DFT results

We ran PBEsol on molybdenum cobalt boride (MoCo2B4) in Immm, orthorhombic (+1.5% biaxial strain in the (010) plane) and found that its distance from boron to the furthest atom in its first coordination sphere is 2.046 Å and its strain component in the direction normal to (010) is -1.079 %.
When the Pd-Ag-Sn compound Pd3Ag3Sn2 in Pmm2, orthorhombic (-2.4% biaxial strain in the (100) plane, other dimensions held) is calculated with PET-MAD-S 1.6 (machine-learned potential), the E_strain is 15.96 meV/atom and the mean in-plane normal stress in the tension-positive convention is -6.546 GPa.
We ran PBEsol on B1 NSc (-3.6% uniaxial strain along [110], other dimensions held) and found that its mean NN distance is 2.193 Å, its distance from scandium to the closest atom in its first coordination shell is 2.193 Å and its distance from scandium to the furthest atom in its first coordination sphere is 2.233 Å.
When TaNbCo4 in R-3m is calculated with LDA (remark: doubtful: it includes the strain energy of another functional's geometry), the formation energy is -0.27 eV atom⁻¹.
We ran r2SCAN on Al3Ga2P3Sb2 in R3m, rhombohedral and found that its volume is 23.7 Å³ per atom.
When the Hf-Ti-W-Mo compound HfTiW2Mo2 in Imm2, orthorhombic is calculated with PET-MAD-S 1.6 (machine-learned potential), the volume is 17.5 Å³ per atom.
When rutile O2Sn (+2.25% shear strain between [100] and [001]) is calculated with PBEsol, the hole conductivity effective mass (directional harmonic mean) is 1.378 m_e, the E_strain is 1.724 meV/atom and the shear stress is 2.001 GPa.
When S3Se5W4 in Cm, monoclinic (-3% uniaxial strain along [010]) is calculated with GFN1-xTB (tight binding), the calculated minimum direct band gap is 1.536 eV.
We ran rev-vdW-DF2 on cadmium tin oxide (CdSnO2) in P4/nmm, tetragonal and found that its volume is 16.4 Å³ per atom.
When LaYSc2O6 in I-42m is calculated with PBE, the calculated energy gap is 3.32 eV.
We ran r²SCAN+rVV10 on a two-dimensional structure of SSe3W2 (+0.5% biaxial strain in its plane) and found that its electron effective mass is 0.33 m_e.
We ran PET-OMat-S (machine-learned potential) on Al2NP in R-3m (+1.5% uniaxial strain along [1-100], other dimensions held) and found that its E_strain is 1.741 meV/atom and its σ_uniaxial (tensile > 0) is 2.828 GPa.
When rubidium iron telluride (RbFeTe2) in C2/c, monoclinic (-0.75% biaxial strain in the (100) plane) is calculated with PBE, the distance from rubidium to the furthest atom in its first coordination sphere is 3.955 Å and the strain component in the direction normal to (100) is 0.909 %.
When the Au-Be compound AuBe in Pm-3m, cubic is calculated with r2SCAN, the calculated energy gap is 0.00 eV. Experiment gives AuBe (P213) a band gap of 0 eV (a metal, no gap).
When the Ru-Ni-Al compound RuNi6Al in P4/mmm, tetragonal is calculated with PBE, the magnetic moment is 0.46 μB/atom.
We ran PBE on the Ta-Nb-Co-Ga compound TaNbCo3Ga in P-6m2, hexagonal and found that its formation energy is -0.27 eV atom⁻¹.
When NaCl-type CHf (-2% uniaxial strain along [001]) is calculated with PBE, the density is 12.78 g/cm³, the mean NN distance is 2.277 Å, the distance from hafnium to the closest atom in its first coordination shell is 2.277 Å, the distance from hafnium to the furthest atom in its first coordination sphere is 2.332 Å and the average lateral strain is 0.352 %. Experiment gives unstrained CHf (cubic, Fm-3m) a density of 12.7 g/cm³.
When In2S2Se in Cc, monoclinic (-4.5% biaxial strain in the (001) plane) is calculated with PBEsol, the volume is 22.0 Å³ per atom.
We ran PBE+D3(BJ) on niobium tungsten molybdenum sulfide (Nb2WMoS8) in Pmm2, orthorhombic (+2% uniaxial strain along [100]) and found that its lattice constant a is 3.298 Å, its cell length b is 11.91 Å, its c lattice constant is 5.586 Å, its density is 5.464 g/cm³, its mean NN distance is 2.420 Å and its distance from sulfur to the closest atom in its first coordination shell is 2.404 Å.
When ZrNbN2 in P4/mmm is calculated with PBE, the near-Fermi-level density of states (DOS, window half-width ≈ 0.2 eV) is 0.446 states/eV per atom.
We ran mBJ on GeMgO3 in R32, rhombohedral (-0.8% biaxial strain in the (11-20) plane) (remark: doubtful) and found that its hole conductivity effective mass (directional harmonic mean) is 3.211 m_e.
We ran PBEsol on molybdenum zirconium nitride (MoZrN2) in P6_3/mmc, hexagonal and found that its formation energy is -1.10 eV atom⁻¹.
We ran r2SCAN on strontium iron vanadium oxide (Sr3FeVO7) in I4mm, tetragonal and found that its maximum atom-resolved spin moment is 3.840 μB.
When the Ta-Nb-Ru compound TaNbRu6 in P4/mmm, tetragonal is calculated with PBE, the near-Fermi-level density of states (DOS, window half-width ≈ 0.2 eV) is 1.161 states/eV per atom.
When Ge9Si in Imm2, orthorhombic is calculated with PBEsol (remark: doubtful: the gap is so narrow that the bands may be inverted), the electron effective mass is 0.11 m_e.
When L10 FeNi is calculated with PBE, the longitudinal wave velocity of the polycrystalline aggregate is 6.006 km s⁻¹, the aggregate shear-wave velocity V_S is 3.242 km s⁻¹ and the Debye temperature derived from elastic moduli is 480.0 K. Measurements on FeNi (alloy, Fm-3m) find a Debye temperature of 419 K (from elastic constants, from low-temperature single-crystal elastic constants).
We ran rev-vdW-DF2 on F6MnSi in P4/mmm, tetragonal (on the lattice of MgSiF6) and found that its near-Fermi-level density of states (DOS, window half-width ≈ 0.2 eV) is 0.100 states/eV per atom, its degree of spin polarisation around E_F is 29.64 % and its maximum atom-resolved spin moment is 4.213 μB.
When indium gallium aluminum nitride (InGa3Al2N6) in P3m1, trigonal (+0.75% biaxial strain in the (0001) plane) is calculated with PBE+D4, the calculated energy gap is 1.11 eV.
When silver bismuth antimonide (Ag4Bi3Sb) in P-6m2, hexagonal is calculated with MACE-MPA-0 (machine-learned potential), the shear modulus (VRH average) is 10.75 GPa, the E_VRH is 30.17 GPa, the elastic stiffness constant C11 is 61.06 GPa, the elastic stiffness constant C12 is 53.69 GPa, the elastic stiffness constant C13 is 40.03 GPa and the elastic stiffness constant C33 is 80.79 GPa.
We ran LDA on hexagonal InGaO3 in P63/mmc (at 6 GPa) and found that its hole conductivity effective mass (directional harmonic mean) is 1.566 m_e.
We ran PBEsol on delafossite CoO2Pd in R-3m, rhombohedral (-4.5% uniaxial strain along [1-100]) and found that its average lateral strain is 1.264 %.
We ran PBEsol on niobium tungsten vanadium selenide (NbWV2Se8) in Imm2, orthorhombic and found that its density is 6.683 g/cm³, its mean NN distance is 2.431 Å, its lattice constant a is 8.579 Å, its cell length b is 8.594 Å, its c lattice constant is 6.810 Å and its average of the 3 shortest interatomic distances from the Se site is 2.487 Å.